First-principles data

formula	symmetry	case	functional	calculated band gap [eV]	measured
InBr	#63	on the lattice of InI	HSE06@PBE	1.76	unstrained InBr (Cmcm): band gap 2.13 eV (single crystal, 2 K, wavelength-modulated absorption)
hexagonal La2O3	P-3m1	at 5 GPa	PBE0@PBE	6.41	La2O3 (hexagonal, P-3m1) at ambient pressure: band gap 5.8 eV
chalcopyrite CuAlS₂	-	-	HSE03	2.90	band gap 3.49 eV (chalcopyrite, 300 K, direct, electroreflectance)
BaB₂H₂	#164	-	PBEsol	0.00	-
TiSiC₂	#115	-2.4% biaxial strain in the (110) plane	GW (G₀W₀@PBE)	1.04	-
GaBP₂	#115	-	HSE06@PBE	1.07	-
BeZrSi	#194	-	LDA	0.00	-
diamond (C)	-	-	PBE	4.17	band gap 5.5 eV (diamond, 298 K)